Simulation summary

Calculations on Ga4Al2As3Sb3 (space group P3m1) (+1.5% biaxial strain in the (0001) plane) with r²SCAN yield a cell length a of 4.247 Å, a c of 20.40 Å, a mass per unit volume of 4.811 g/cm³, a mean nearest-neighbour distance of 2.533 Å, a shortest bond length from Ga to its first coordination sphere of 2.452 Å and a longest Ga–X distance (X = first-shell neighbor) of 2.656 Å.
Calculations on ordered Ga$_{0.625}$Al$_{0.375}$Se$_{0.625}$S$_{0.375}$ (space group #156) (under 6 GPa) with rev-vdW-DF2 yield a directional harmonic mean hole mass ⟨1/m$_h$*⟩⁻¹ of 0.362 m_e.
With PBEsol, we obtain for GeSe2 (space group I-42d) (+0.8% biaxial strain in the (001) plane) an atomic volume of 27 Å3/atom.
Calculations on CuZnGa$_2$ (space group #63) (-1% isotropic strain within the (010) plane) with HSE06 yield a density of electronic states g(E) within roughly 0.2 eV on either side of the Fermi level of 0.240 states/eV per atom, an energy relative to the unstrained structure of 1.859 meV/atom and an average in-plane stress (σ$_{xx}$ + σ$_{yy}$)/2 (tensile > 0) of -1.575 GPa.
Calculations on C$_2$H$_6$Cd (space group #14) with HSE06+D3(BJ) yield a calculated bandgap of 4.9 eV.
Calculations on Pb$_2$CdS$_3$ (space group #139) with HSE06 yield a calculated E$_g$^dir of 1.518 eV.
Calculations on Hf$_6$AlGaP (space group #174) with MS0 yield a density of electronic states g(E) within roughly 0.2 eV on either side of the Fermi level of 0.619 states/eV per atom.
With r²SCAN, we obtain for H$_8$NC$_3$Cl (space group #14) (-1.2% strain applied along the [010] axis) a cell length a of 5.288 Å, a unit-cell parameter b of 14.79 Å, a c of 7.564 Å, a mass per unit volume of 1.263 g/cm³, a mean nearest-neighbour distance of 1.155 Å and a shortest bond length from H to its first coordination sphere of 1.039 Å. Experimentally, H8NC3Cl (P21/c) has a = 5.255 Å (single crystal, 293 K, single-crystal X-ray diffraction, on the paper's own axes).
Calculations on Ti$_3$NbSe$_8$ (space group #187) with r²SCAN+D3(BJ) yield a mass per unit volume of 5.534 g/cm³, a mean nearest-neighbour distance of 2.573 Å, a cell length a of 3.478 Å, a c of 24.87 Å and an avg. NN distance at the Ti site (6 neighbors) of 2.565 Å.
With v2-sregTM, we obtain for Pb$_2$Cd$_3$SeTe$_4$ (space group #8) a calculated bandgap of 1.3 eV.
With r²SCAN, we obtain for Hf$_2$Ir$_2$CoNiAl$_2$ (space group #115) (-2% strain applied along the [100] axis) an atomic volume of 15 Å3/atom.
With r²SCAN, we obtain for Ti4NbMo3Fe4 (space group P2/m) (at 8 GPa) a cell length a of 5.079 Å, a unit-cell parameter b of 5.075 Å, a c of 6.553 Å, a mass per unit volume of 7.822 g/cm³, a mean nearest-neighbour distance of 2.518 Å and a shortest bond length from Fe to its first coordination sphere of 2.412 Å.
With MACE-MPA-0 (machine-learned potential), we obtain for Sc$_6$Ag$_2$Ga$_3$Sn (space group #107) an atomic volume of 20 Å3/atom.
With r²SCAN, we obtain for V$_3$Nb$_5$ (space group #123) (cell parameters taken from V$_3$Mo$_5$) a mean nearest-neighbour distance of 2.642 Å and an avg. NN distance at the Nb site (8 neighbors) of 2.690 Å.
With PET-OMat-S (machine-learned potential), we obtain for ordered Cd$_{0.5}$Hg$_{0.5}$Se$_{0.5}$Te$_{0.5}$ (space group #25) a heat of formation of -0.3 eV atom⁻¹.
With SevenNet-l3i5 (machine-learned potential), we obtain for Co$_2$PtCu$_4$ (space group #44) (remark: without LO-TO splitting) a highest optical phonon frequency at Γ of 277 1/cm.
With LDA, we obtain for MnCoPtAu$_6$ (space group #8) a calculated bandgap of 0.0 eV.
With MGGAC, we obtain for HfMoN$_2$ (space group #123) (cell parameters taken from TiMoN$_2$) a density of electronic states g(E) within roughly 0.2 eV on either side of the Fermi level of 0.523 states/eV per atom and an average Fermi velocity of 5.506 10⁵ m/s.
With WC, we obtain for NiAg$_8$ (space group #139) (remark: doubtful: the k-mesh, or the interpolation on it, may be too coarse) a density of electronic states g(E) within roughly 0.2 eV on either side of the Fermi level of 0.344 states/eV per atom.
Calculations on La$_2$NiCu (space group #11) with r²SCAN yield a cell length a of 5.957 Å, a unit-cell parameter b of 4.469 Å, a c of 7.668 Å, a mass per unit volume of 6.907 g/cm³, a mean nearest-neighbour distance of 2.771 Å and a β (conventional cell) of 109.5 °.
With PET-MAD-S 1.6 (machine-learned potential), we obtain for Ti$_5$Al (space group #65) (-0.8% isotropic strain within the (001) plane) an energy relative to the unstrained structure of 0.930 meV/atom and an average in-plane stress (σ$_{xx}$ + σ$_{yy}$)/2 (tensile > 0) of -1.046 GPa.
With HSEsol, we obtain for CdAl2O4 (space group P21/m) a calculated bandgap of 4.2 eV.
With PBEsol, we obtain for Cu$_2$CdSnSe$_4$ (space group #39) a calculated bandgap of 0.0 eV. Measurements on Cu2CdSnSe4 (tetragonal, I-42m) find a band gap of 0.89 eV.
Calculations on IrCo$_4$Ag (space group #156) with PBEsol yield an incompressibility of 226 GPa.